DFT results

1. CaAg2SnSe4 in I-42m: DFT (r2SCAN) volume 29.3 Å³/atom
2. Ba3Sn5 in #63, under biaxial strain of +2% in the (001) plane: SG4 volume 34.4 Å³/atom; vs measured: unstrained Ba3Sn5 (Cmcm): volume = 34.51 Å³/atom (diffraction)
3. Re4S2Se5Te in #156: rev-vdW-DF2 volume 20.0 Å³/atom
4. Fe3Pt2Pd3 in P-4m2, +4.5% biaxial strain in the (001) plane: EAM (force field) volume 13.4 Å³/atom
5. CS14 in #166, external pressure of 0.5 GPa: r2SCAN+D3(BJ)-ATM volume 24.8 Å³/atom; vs measured: CS14 (R-3m) at ambient pressure: volume = 25.30 Å³/atom (diffraction)
6. C12H24N2S2 in P-1: r2SCAN+D3(BJ) volume 8.7 Å³/atom
7. Nb5Pb in #65, under biaxial strain of -1% in the (010) plane: hybrid DFT (HSE06) volume 18.4 Å³/atom
8. PbSnS3 in Cmcm: DFT (LDA) volume 22.4 Å³/atom
9. pyrochlore indium digermanate, +1.2% [110] uniaxial strain: hybrid DFT (HSE06) volume 10.5 Å³/atom; vs measured: unstrained In2Ge2O7 (C2/m): volume = 12.73 Å³/atom (300 K, diffraction)
10. C2Cl4N3P in #63, under biaxial strain of +0.75% in the (010) plane: r2SCAN+D4 volume 19.6 Å³/atom
11. PdCu4Ag in #216: DFT (LDA) volume 12.4 Å³/atom
12. FeCo4Sn5 in #123: DFT-PBEsol volume 15.0 Å³/atom
13. B1 zinc monoxide, -0.75% [001] uniaxial strain: LDA+U volume 8.8 Å³/atom; vs measured: unstrained ZnO (P63mc): volume = 11.90 Å³/atom (293 K, diffraction)
14. Na2CdBr4 in #65, -1.5% [001] uniaxial strain: DFT (r2SCAN) volume 28.9 Å³/atom
15. B1 argentous fluoride: PET-MAD-S 1.6 (machine-learned potential) volume 14.9 Å³/atom; vs measured: volume = 14.89 Å³/atom (diffraction)
16. orthorhombic SrCuO2, -1% [010] uniaxial strain: DFT (r2SCAN) volume 13.5 Å³/atom